Computed values

With r2SCAN+rVV10, we obtain for Th₂Os₂I [P6₃/mmc] a volume per atom of 28 Å^3/atom.
With DFT-r2SCAN, we obtain for TmMn6Sn6 [P6/mmm] a volume per atom of 19 Å^3/atom.
Calculations on Li2CaGeO4 [I-42m] with DFT-r2SCAN yield a volume per atom of 11 Å^3/atom. In experiments on Li2CaGeO4 (I-42m), the volume is 10.89 Å³/atom (diffraction).
With r2SCAN+rVV10, we obtain for FrCs₂AgAt₄ [Cm] a net magnetic moment μ of 0.0 Bohr magnetons per atom.